Calculated properties

When Ge2Si (100) in Imma (H-terminated 4.0 Å slab) is calculated with revPBE, the ionisation energy is 4.8 eV.

When the (110) surface of BN in F-43m (7.6 Å film) is calculated with GGA-PBEsol, the ionisation energy is 6.6 eV.

When a 2D sheet of ordered In0.5Ga0.5Te in Pm (1-layer) is calculated with r2SCAN+rVV10, the ionisation energy is 5.7 eV.

We ran HSE06+D3(BJ) on In3AsSb2 (100) in I-4m2 (6.8 Å slab) and found that its ionisation energy is 5.0 eV.

We ran HSE06@PBE on a sheet of Hf2ZrS6 in C2/m (2 layers) and found that its ionisation energy is 6.9 eV.

We ran GGA-PBE on hexagonal lanthanum(III) oxide (0001) in P-3m1 (12.1 Å slab) and found that its ionisation energy is 5.6 eV.

We ran PBE+D3 on a sheet of Bi4Sb2Se6Te3 and found that its ionisation energy is 5.7 eV.

When a (11-20)-oriented film of ordered Cs0.5K0.5Br (slab thickness of about 7 Å) is calculated with PBE0@PBE, the ionisation energy is 6.7 eV.

We ran GGA-PBE on the (110) surface of zinc-blende CdSe in F-43m (8.8 Å film) and found that its ionisation energy is 5.7 eV. Measurements on CdSe (phase not stated) find an ionisation energy of 6.62 eV (single crystal, (110) face, 1x1 surface).

We ran PW91 on Ga2AlP3 (11-20) in P3m1 (5.7 Å slab) and found that its ionisation energy is 5.5 eV.

When the (100) surface of bismuth oxysulphide (Bi2O2S) in I4/mmm (3.8 Å slab) is calculated with GGA-PBE, the ionisation energy is 5.0 eV.

We ran WC on a 2D sheet of ordered WS1.75Te0.25 in Cm (N = 2 layers) (remark: doubtful) and found that its ionisation energy is 5.7 eV.

We ran GGA-PBEsol on the (11-20) surface of GaAlN2 in P3m1 (9.4 Å film) and found that its ionisation energy is 5.9 eV.

When ZrSnS4 (110) in Imma (5.1 Å slab) is calculated with DFT-LDA, the ionisation energy is 6.2 eV.

We ran PBE0@PBE on Rb4PtPdC4 (11-20) in P-3m1 (5.3 Å slab) and found that its ionisation energy is 2.5 eV.

When a 2D sheet of β-gallium monosulfide (N = 3 layers) is calculated with optB86b-vdW, the ionisation energy is 6.0 eV. In the lab, GaS (P63/mmc) shows an ionisation energy of 6.5 eV (ultraviolet photoemission in ultrahigh vacuum).

We ran r²SCAN on a 2D sheet of tetradymite-type Bi2Te2Se in R-3m (N = 2 layers) and found that its ionisation energy is 5.4 eV.

When chalcopyrite CuTlSe2 (110) (6.2 Å slab) is calculated with r²SCAN, the ionisation energy is 5.1 eV.

When a (110)-oriented film of VPtSi (thickness: approx. 8 Å, indexing: ordered cell, substitution: Pb for outermost Si) is calculated with vdW-DF-C09, the ionisation energy is 4.3 eV.

We ran PBE+D3(BJ) on a 2D sheet of ordered MoS0.5Se1.5 in Cm (N = 3 layers) (remark: doubtful) and found that its ionisation energy is 4.6 eV.

When hexagonal cesium magnesium trichloride (11-20) in P63/mmc (7.5 Å slab) is calculated with HSE06@PBE, the ionisation energy is 7.8 eV.

When the (110) surface of gallium(III) arsenide (GaAs) (8.2 Å slab) is calculated with WC, the ionisation energy is 4.9 eV. When it is measured, the ionisation energy is 5.4 eV (single crystal, (110) face, cleaved surface, photoelectric yield spectra).

We ran HSE06@PBE on the (0001) surface of α-Ga2O3 in R-3c (6.8 Å film) and found that its ionisation energy is 8.4 eV.

We ran r²SCAN on SrAl2Si2 (11-20) in P-3m1 (10.4 Å slab) and found that its ionisation energy is 3.7 eV.